{"compound": "GaInS3", "space_group": "No. 169", "method": "HSE06 hybrid DFT", "calculated widest gap near the Fermi level [eV]": 3.168, "calculated gap between filled and empty levels [eV]": 3.168, "measured": "band gap 2.73 eV (imaging spectroscopic ellipsometry)"}
{"compound": "La3SO3", "space_group": "No. 148", "system": "point defect As_S, 1 in 4", "method": "HSE06 hybrid DFT", "calculated widest gap near the Fermi level [eV]": 0.787, "calculated gap between filled and empty levels [eV]": 0.343, "net spin moment of the cell [μB]": 1, "largest spin moment on one atom [μB]": 0.029}